DFT results

Crystal & Space group & System & Theory & Remark & Result & measured \\
\hline
TiTl$_{2}$LiCl$_{6}$(10-10) & P-3m1 & t$_{film}$ = 5.9 Å & r2SCAN meta-GGA & - & surface energy per unit area 0.09 J m-2 & - \\
ZnY$_{2}$Ge & C2/m & - & vdW-DF3-opt1 & - & atomic volume 21.5 Å³/atom & - \\
WRu2Ni & P4/mmm & - & HSE06 hybrid DFT & - & D(E) averaged from about 0.4 eV below to about 0.4 eV above E$_{F}$ 0.396 states/eV per atom & - \\
PtNi3Al4 & I4/mmm & (100) surface, 10.3 Å film & HSE06 hybrid DFT & - & D(E) averaged from about 0.2 eV below to about 0.2 eV above E$_{F}$ 0.389 states/eV per atom & - \\
AgAu$_{5}$Sc$_{6}$(010) & Cmmm & t$_{film}$ = 7.2 Å & r2SCAN meta-GGA & - & surface energy per unit area 1.24 J m-2 & - \\
In$_{2}$ZnSe$_{4}$ & P3m1 & nanosheet, 1L & HSE06+D3(BJ) & doubtful: the run may have ended in a false, metastable or unconverged electronic or spin state & calculated E$_{g}$^dir 0.239 eV & bulk In2ZnSe4 (phase not stated): smallest direct gap = 2.0 eV \\
CuCoO$_{3}$ & R-3 & neutral cobalt-on-copper antisite defect, supercell of 40 atoms & r2SCAN meta-GGA & doubtful & D(E) averaged from about 0.4 eV below to about 0.4 eV above E$_{F}$ 0.364 states/eV per atom; spin polarization P close to the Fermi level -45.28 %; net spin magnetic moment per cell 14 μB & - \\
A15 IrNb$_{3}$ & - & - & HSE06 hybrid DFT & - & D(E) averaged from about 0.4 eV below to about 0.4 eV above E$_{F}$ 0.501 states/eV per atom & - \\
Bi$_{2}$MgTe$_{4}$ & - & nanosheet & HSE06 hybrid DFT & - & E$_{vac}$ − E$_{CBM}$ 3.94 eV & - \\
Cd$_{2}$MgSTe$_{2}$ & Cm & tellurium-site selenium (next to 2 Cd and 2 Mg), 1 out of 12 & SevenNet-0+D3(BJ) (machine-learned potential) & - & substitution energy E$_{sub}$ -0.56 eV & - \\
Sb$_{2}$Te$_{3}$ & Fdd2 & - & DFT (PBEsol) & - & atomic volume 32.0 Å³/atom & Sb2Te3 (R-3m): volume = 31.97 Å³/atom (302 K, diffraction) \\
Y$_{2}$CaO$_{2}$(100) & I4/mmm & t$_{film}$ = 3.9 Å & DFT-LDA & - & electron work function 2.84 eV & - \\
Au$_{4}$MgBa$_{2}$Si$_{3}$ & P-4m2 & neutral magnesium-on-silicon antisite defect (4-fold site), 40-atom supercell, elemental reference states & PET-MAD-S 1.6 (machine-learned potential) & - & formation energy -0.17 eV & - \\
CdZnGeO4 & Cmcm & neutral Zn vacancy, 28-atom cell, from the pure elements & r2SCAN meta-GGA & - & formation energy 6.52 eV & - \\
NiHfGe$_{2}$ & P2$_{1}$/m & - & HSE06 hybrid DFT & - & D(E) averaged from about 0.4 eV below to about 0.4 eV above E$_{F}$ 0.245 states/eV per atom & - \\
W$_{2}$SeTe$_{3}$ & - & tellurium-site chlorine (site 1 of 3) in a sheet, 1 out of 18 & r2SCAN+rVV10 & doubtful: it includes the strain energy of another functional's geometry & substitution energy E$_{sub}$ 0.19 eV & - \\